Computed values

| compound | symmetry | case | theory | remark | V/N [Å3/atom] | lab value |
|---|---|---|---|---|---|---|
| ILaN₂Th | P2₁/m | at 1 GPa | DFT-r2SCAN | - | 26 | - |
| PbSe₂ (lead diselenide) | I4/mcm | - | DFT-r2SCAN | - | 27 | - |
| ZnSiN₂ (zinc silicon nitride) | I-42d | -1.2% biaxial strain in the (001) plane | BEEF-vdW | - | 10 | - |
| ordered InP₀.₂Sb₀.₈ | R3m | -1.5% biaxial strain in the (0001) plane | DFT-PBEsol | - | 32 | - |
| ordered In₀.₂₅Ga₀.₂₅Al₀.₅N | R3m | - | DFT-PBEsol | - | 12 | - |
| MoC (molybdenum monocarbide) | Cmcm | - | r²SCAN+SOC | - | 11 | - |
| H₄SeY₂ | R-3m | - | HSEsol | - | 12 | - |
| As₂BaMg₂O₈ | R-3 | - | PET-OMat-S+D3(BJ) (machine-learned potential) | - | 13 | - |
| zincblende Si₀.₅Ge₀.₅ | - | -1% biaxial strain in the (110) plane | GFN1-xTB (tight binding) | - | 23 | - |
| AgCu₄Li₅ | Cmmm | -0.75% uniaxial strain along [100] | DFT-PBEsol | - | 13 | - |
| gamma-magnesium orthogermanate | - | - | PET-OMAD-S (machine-learned potential) | - | 10 | volume = 10.01 Å³/atom (diffraction) |
| BeSeTeZn | Pmm2 | - | DFT-r2SCAN | - | 23 | - |
| AsB₂P | I-42d | -3% uniaxial strain along [110] | DFT-PBEsol | - | 12 | - |
| Au₂BaRh | R-3m | - | HSE03+SOC | - | 25 | - |
| As₂BiSbTi₂ | Cm | - | DFT-r2SCAN | - | 20 | - |
| C₃Mo₂Ti₂ | C2/m | +2.25% biaxial strain in the (001) plane | DFT-r2SCAN | - | 12 | - |
| C2H3CuClN | P21/m | - | HSE06+D3(BJ) | - | 13 | - |
| GaRuSr₂ | R3m | - | GAM | - | 33 | - |
| MgPt₆Ti | P4/mmm | - | r²SCAN-L | - | 15 | - |
| NbW | Cmmm | at 2.5 GPa | DFT-r2SCAN | - | 17 | - |
| NiRhV₆ | Pm-3 | - | DFT-HSE06 | - | 13 | - |
| Zr3S3SeTe2 | Cm | -1.5% biaxial strain in the (001) plane | rVV10 | - | 26 | - |
| MgHfNi2 | Fm-3m | - | DFT-PBEsol | - | 14 | - |
| V2B | I4/mcm | - | DFT-HSE06 | - | 10 | - |
| Ba₃O₂P₂Se₆ | P-3m1 | - | MACE-MPA-0+D3(BJ) (machine-learned potential) | - | 27 | - |
| ordered Sn₀.₃Si₀.₇ | I-4m2 | - | SevenNet-0 (machine-learned potential) | - | 24 | - |
| Ba₂FeLi | R3m | - | DFT-r2SCAN | not the ground state | 41 | - |
| AlGeZr | P-62m | - | rSCAN | - | 18 | - |
| TaTiHf2Nb2Si4 | P2/m | - | SCAN+rVV10 | - | 16 | - |
| Br₆CaCs₂Mn | P-3m1 | - | DFT-r2SCAN | - | 36 | - |
| ordered Ge₀.₂₅Si₀.₇₅ | P-6m2 | -3% biaxial strain in the (0001) plane | DFT (LDA) | - | 19 | - |
| AgNb₂Ru | P4/mmm | - | HISS | - | 16 | - |